Ba2 O6 Sr1 Te1 (R-3), pH: 7 by a Pourbaix diagram (r2SCAN, with tabulated energies of ions and oxides) -> energy above the Pourbaix hull at pH = 7 and E = 1.23 V 0.23 eV per atom, fraction of non-O, non-H atoms dissolved or released as gas at pH 7 and 1.23 V 100 %, volume of oxygen-bearing solid decomposition products relative to the original volume at 1.23 V and pH 7 0.0
In31 Mo1 S32 Te16 (Cm), pH: 7 by a Pourbaix diagram (r2SCAN+rVV10, with tabulated energies of ions and oxides) -> energy above the Pourbaix hull at pH = 7 and E = 1.23 V 4.69 eV per atom, fraction of non-O, non-H atoms dissolved or released as gas at pH 7 and 1.23 V 42 %, volume of oxygen-bearing solid decomposition products relative to the original volume at 1.23 V and pH 7 0.7